We ran PBE on Bi₃TeO₉B in P6₃ and found that its lattice constant a is 8.970 Å and its length of lattice vector c is 5.879 Å. Experimentally, it has a = 8.751, c = 5.898 Å (293 K, diffraction).
We ran AM05 on Pb5S2I6 in C2/m and found that its lattice constant a is 14.816 Å, its unit-cell parameter b is 4.440 Å, its length of lattice vector c is 14.865 Å and its lattice parameter β is 98.84 degrees. In the lab, it shows a = 14.338, b = 4.437, c = 14.552 Å (single crystal, single-crystal X-ray diffraction, on the paper's own axes).
We ran RPBE on orthorhombic copper metagermanate (remark: it relaxed far from the starting structure) and found that its lattice constant a is 10.062 Å, its unit-cell parameter b is 3.008 Å and its length of lattice vector c is 6.015 Å. Measurements on it find a = 8.5, b = 2.93, c = 4.8 Å (diffraction, on the paper's own axes).
We ran rev-vdW-DF2 on L10 HgPt and found that its lattice constant a is 3.002 Å and its length of lattice vector c is 3.931 Å. As measured, HgPt (P4/mmm) has a = 2.971, c = 3.825 Å (diffraction).
We ran r2SCAN on AlNdGe in I4₁md and found that its lattice constant a is 4.267 Å and its length of lattice vector c is 14.663 Å. In the lab, it shows a = 4.224, c = 14.624 Å (tetragonal LaPtSi type, 4.8 K, single crystal neutron diffraction).
When zincblende cadmium(II) selenide in F-43m is calculated with revPBE+D3, the lattice constant a is 6.088 Å. As measured, it has a = 6.05 Å (β (cubic)).
When pyrope (Al₂Mg₃Si₃O₁₂) is calculated with PBE0, the lattice constant a is 11.445 Å. Measurements on it find a = 11.459 Å (garnet, 298 K, X-ray diffraction).
We ran LDA on Na2In2SiS6 in Cc and found that its lattice constant a is 11.850 Å, its unit-cell parameter b is 7.657 Å, its length of lattice vector c is 12.031 Å and its lattice parameter β is 108.96 degrees.
When CsCl-type FeTi is calculated with PBEsol, the lattice constant a is 2.916 Å. Experimentally, it has a = 2.975 Å (CsCl type).
When antifluorite Li2Se in Fm-3m is calculated with rVV10, the lattice constant a is 6.016 Å. In the lab, it shows a = 6.005 Å (antifluorite).
When GdSi in Pnma is calculated with AM05, the lattice constant a is 7.913 Å, the unit-cell parameter b is 3.825 Å and the length of lattice vector c is 5.698 Å. In experiments on GdSi (Pnma), a = 7.973, b = 3.858, c = 5.753 Å (diffraction, on the paper's own axes).
We ran r2SCAN+D4 on beta-dipotassium chromate and found that its lattice constant a is 7.608 Å, its unit-cell parameter b is 5.817 Å and its length of lattice vector c is 10.301 Å. As measured, it has a = 5.92 Å (oP28, on the paper's own axes).
When Au₂Lu in I4/mmm is calculated with r2SCAN, the lattice constant a is 3.655 Å and the length of lattice vector c is 8.914 Å. Experimentally, Au2Lu (I4/mmm) has a = 3.623, c = 8.875 Å (MoSi2 type).
We ran rev-vdW-DF2 on Na2SiO3 in Cmc21 and found that its lattice constant a is 10.574 Å, its unit-cell parameter b is 6.100 Å and its length of lattice vector c is 4.831 Å. In experiments on Na2SiO3 (Cmc21), a = 10.43, b = 6.02, c = 4.81 Å (diffraction, on the paper's own axes).
We ran r2SCAN+D3 on rocksalt silver monobromide and found that its lattice constant a is 5.740 Å. Measurements on AgBr (Fm-3m) find a = 5.78 Å (cubic).
When SnCdTl₂Se₄ in I-42m is calculated with PBEsol, the lattice constant a is 7.974 Å. As measured, it has a = 8.049, c = 6.857 Å (polycrystal, powder X-ray diffraction).
When dilanthanum trisulfide in Pnma is calculated with revPBE, the lattice constant a is 7.694 Å, the unit-cell parameter b is 4.184 Å and the length of lattice vector c is 16.014 Å. Experimentally, La2S3 (Pnma) has a = 7.66, b = 4.22, c = 15.95 Å (diffraction, on the paper's own axes).
We ran r2SCAN on CdCl2-type NiCl2 in R-3m and found that its lattice constant a is 3.469 Å and its length of lattice vector c is 17.983 Å. Measurements on NiCl2 (R-3m) find a = 3.465, c = 17.304 Å (single crystal, single-crystal X-ray diffraction).
When zircon-type yttrium(III) phosphate is calculated with r2SCAN+rVV10, the lattice constant a is 6.876 Å and the length of lattice vector c is 6.020 Å. In experiments on it, a = 6.885, c = 5.982 Å.
We ran r2SCAN+rVV10 on orthorhombic perovskite silver metaniobate in Pbcm and found that its lattice constant a is 5.546 Å, its unit-cell parameter b is 5.609 Å and its length of lattice vector c is 15.547 Å. As measured, it has a = 5.546, b = 5.603, c = 15.636 Å (292 K, diffraction, on the paper's own axes).
We ran RPBE on half-Heusler ZrCoSb in F-43m and found that its lattice constant a is 6.140 Å. Experimentally, it has a = 6.068 Å (half-Heusler).
We ran rVV10 on Cs2ZnSn3Se8 in P212121 and found that its lattice constant a is 7.909 Å, its unit-cell parameter b is 12.564 Å and its length of lattice vector c is 18.686 Å. Measurements on Cs2ZnSn3Se8 (P212121) find a = 7.815, b = 12.653, c = 18.375 Å (293 K, diffraction, on the paper's own axes).
We ran r2SCAN+rVV10 on titanium trisulphide in P2₁/m and found that its lattice constant a is 4.996 Å, its unit-cell parameter b is 3.402 Å, its length of lattice vector c is 8.818 Å and its lattice parameter β is 97.44 degrees. When it is measured, a = 4.973, b = 3.405, c = 8.815 Å (powder XRD at room temperature, on the paper's own axes).
We ran revPBE+D3 on zirconium orthogermanate in I4₁/a and found that its lattice constant a is 4.890 Å and its length of lattice vector c is 10.614 Å. In the lab, ZrGeO4 (I41/a) shows a = 4.87, c = 10.57 Å (scheelite type).
We ran vdW-DF-cx on copper(II) aluminate in Fd-3m and found that its lattice constant a is 8.103 Å. In experiments on it, a = 8.079 Å (X-ray diffraction).
We ran r2SCAN+D4 on HgBa₂S₅ in Pnma and found that its lattice constant a is 12.212 Å, its unit-cell parameter b is 8.655 Å and its length of lattice vector c is 8.370 Å. Experimentally, HgBa2S5 (Pnma) has a = 12.19, b = 8.677, c = 8.371 Å (293 K, diffraction, on the paper's own axes).
We ran r2SCAN+D4 on CdTl₄I₆ in P4/mnc and found that its lattice constant a is 9.368 Å and its length of lattice vector c is 9.824 Å. In the lab, it shows a = 9.231, c = 9.595 Å (293 K, diffraction).
When monoclinic copper difluoride in P2₁/c is calculated with optB88-vdW, the lattice constant a is 3.363 Å, the unit-cell parameter b is 4.582 Å, the length of lattice vector c is 5.352 Å and the lattice parameter β is 120.42 degrees. When it is measured, a = 3.294, b = 4.568, c = 5.358 Å (4.2 K, neutron powder diffraction, on the paper's own axes).
When MAX-phase GaTi₂N is calculated with r2SCAN, the lattice constant a is 2.997 Å and the length of lattice vector c is 13.261 Å. In the lab, it shows a = 3 Å.
We ran r2SCAN on Ag₂RbSbS₄ in P3₂21 and found that its lattice constant a is 6.667 Å and its length of lattice vector c is 16.760 Å. In the lab, it shows a = 6.63, c = 16.7 Å (crystal structure determination).
When Dy2S3 in Pnma is calculated with revPBE+D3, the lattice constant a is 7.180 Å, the unit-cell parameter b is 3.834 Å and the length of lattice vector c is 14.947 Å. When it is measured, a = 10.609, b = 3.864, c = 10.429 Å (diffraction, on the paper's own axes).
We ran PBE0 on EuVO4 in I41/amd and found that its lattice constant a is 7.243 Å and its length of lattice vector c is 6.340 Å. Experimentally, it has a = 7.21, c = 6.36 Å (powder XRD).